Calculations on HfTa2Nb2N5 [I4mm] (+0.75% (001) biaxial strain) with DFT-PBE yield a volume of 11.2 Å³ per atom.

Calculations on Cs2Pb2Cl3Br3 [P-4m2] with DFT-PBEsol yield a volume of 38.0 Å³ per atom.

Calculations on MoRu [P-6m2] (-2% axial strain in the [11-20] direction) with MACE-MPA-0 (machine-learned potential) yield a volume of 14.8 Å³ per atom.

Calculations on In2AlPSb2 [Imm2] (on the lattice of In2AlAsSb2) with DFT-PBEsol yield a ⟨d_NN⟩ of 2.658 Å and an avg. NN distance at the P site (4 neighbors) of 2.572 Å.

Calculations on H2O (water) [P42nm] with DFT (LDA) yield a calculated minimum direct band gap of 7.506 eV. When H2O (ice, P63/mmc) is measured, the optical gap is 7.4 eV (ultraviolet absorption edge).

With HSE06@PBE, we obtain for PbSnO3 [Amm2] a calculated VBM–CBM gap of 2.13 eV. Experiment gives PbSnO3 (Fd-3m) a band gap of 2.8 eV (powder, UV-vis diffuse reflectance).

With rev-vdW-DF2, we obtain for MoReS2Se2 [P-6m2] a volume of 19.4 Å³ per atom.

With MACE-MPA-0+D3(BJ) (machine-learned potential), we obtain for Cd8Se3Te5 [Pm] a volume of 32.7 Å³ per atom.